Q: What does r2SCAN+rVV10 give for KTaO3 (space group Pm-3m) (nonmagnetic calculation)?
A: The volume is 13 Å³/atom.
Experimentally, KTaO3 (Pm-3m) has a volume of 12.69 Å³/atom (298 K, diffraction).

Task: estimate the r2SCAN, averaged at 300 K, over all directions result for Ag2InBSe4 (space group I-4).
Answer: avg. mh* 0.84 m0

Q: What does r²SCAN give for a Li2PtGa(210) slab (space group F-43m)?
A: The workfunction is 3.5 eV.

Task: estimate the the study of a defect (r2SCAN, against HSE06's band edges) result for a gold interstitial in PdSe (space group P42/mbc).
Answer: ΔEf of the defect at midgap under optimal growth conditions for its formation 0.94 eV and interstitial E_f at EF = Eg/2 (elemental chemical potential) 0.94 eV

Q: What does r2SCAN+rVV10 give for Au2Bi3Sb (space group R-3)?
A: The volume is 27 Å³/atom.

Q: What does r²SCAN give for a FeCo10B3(110) slab (space group Fm-3m)?
A: The E_surf is 2.6 J/m^2.

Q: What does r2SCAN+rVV10 give for Li2ReBr6 (space group R-3)?
A: The energy barrier for interlayer sliding is 1.25 meV/Å^2.

Task: estimate the the study of adsorption in HSE06 (starting from r2SCAN's structures) result for a Pb2PtO6(101) slab (space group Pnnm).
Answer: ΔE_ads(H2O) at the HSE06 level -1.17 eV, ΔE_ads(NH3) at the HSE06 level -1.48 eV and E_ads(H2O) − E_ads(NH3) (HSE06) 0.31 eV